Computed values

Formula & Symmetry & Case & Functional & Result & expt. \\
\hline
ordered ZnS$_{0.4}$Se$_{0.2}$Te$_{0.4}$ & R3m & - & DFT-LDA & calculated smallest valence-to-conduction band gap at the same k-point 0.167 eV & - \\
C$_{5}$N$_{4}$ & R3c & at 0.5 GPa & r2SCAN+D4 & atomic volume 14 Å3/atom & - \\
ZnNiBaF$_{6}$ & P312 & - & GGA-PBEsol & ΔE$_{f}$ -2.6 eV/atom & - \\
InAlPBi & P$\bar{4}$m2 & - & PET-OMAD-S (machine-learned potential) & elastic stiffness coefficient c$_{44}$ 27.07 GPa; isotropic Poisson ratio (VRH) 0.326; longitudinal sound velocity v$_{l}$ (polycrystalline) 3.744 km s⁻¹; polycrystalline shear wave velocity 1.902 km s⁻¹; elastic Debye temperature θ$_{D}$ 208.5 K & - \\
In$_{2}$Ir & Fm$\bar{3}$m & - & DFT-LDA & atomic volume 20 Å3/atom & - \\
ZnMgRbBO$_{3}$Br$_{2}$ & R3 & - & SevenNet-l3i5 (machine-learned potential) & bulk elastic modulus 23 GPa & - \\
HgSb$_{2}$S$_{4}$ & C2/m & - & DD-PBE0 & calculated E$_{gap}$ 1.6 eV & - \\
VCl$_{3}$ & R$\bar{3}$c & - & PBEsol+DMFT & max. long-lived d moment (PM state) 2.017 Bohr magnetons; largest instantaneous d-shell magnetic moment 2.247 Bohr magnetons & - \\
Ge5SSe3Te & R3m & at 6 GPa & r²SCAN & calculated smallest valence-to-conduction band gap at the same k-point 0.289 eV & - \\
RbHS & Cmcm & on the lattice of KHS & HSE & calculated E$_{gap}$ 4.5 eV & - \\
InScSb$_{2}$S$_{6}$ & R3m & +1.5% biaxial strain in the (0001) plane & GW (G₀W₀@PBEsol) & calculated E$_{gap}$ 1.1 eV & - \\
Au$_{2}$TiMgSi$_{2}$ & P$\bar{6}$m2 & - & GGA-PBEsol & ΔE$_{f}$ -0.5 eV/atom & - \\
wurtzite InSb & - & - & TPSS & atomic volume 36 Å3/atom & InSb (F-43m): volume 33.85 Å³/atom (diffraction) \\
I$_{2}$Br & C2 & - & MN15-L & calculated smallest valence-to-conduction band gap at the same k-point 2.001 eV & - \\
AlGaCuTi & Pmmm & - & SCAN & mean density of states in a window of roughly ±0.2 eV centred on E$_{F}$ 0.418 states/eV per atom; average band velocity magnitude at E$_{F}$ 4.960 10⁵ m/s & - \\
SnSr$_{2}$O$_{4}$ & Pbam & - & r²SCAN & softest optical mode frequency at q = 0 (negative if unstable) 92.19 cm-1; average κ$_{L}$ at room temperature 8.790 W/m·K; κ$_{l}$,avg (300 K, no isotope scattering) 8.849 W/m·K & - \\